PbAl2O4 (Ama2): calculated and measured properties

Volume
- calculated, PBE: 14.76 Å³/atom
- calculated, SevenNet-l3i5 (machine-learned potential): 14.71 Å³/atom
- calculated, PBEsol: 14.19 Å³/atom
- calculated, r2SCAN0: 14 Å³/atom
- calculated, MACE-MPA-0 (machine-learned potential): 14.85 Å³/atom
- calculated, HSE06: 14.34 Å³/atom
- calculated, r²SCAN: 14.22 Å³/atom
- calculated, r2SCAN+rVV10: 13.91 Å³/atom
- calculated, vdW-DF3-opt2: 14.22 Å³/atom
- calculated, LDA: 13.64 Å³/atom
- calculated, SevenNet-0+D3(BJ) (machine-learned potential): 14.31 Å³/atom
- expt.: 14.14 Å³/atom (diffraction)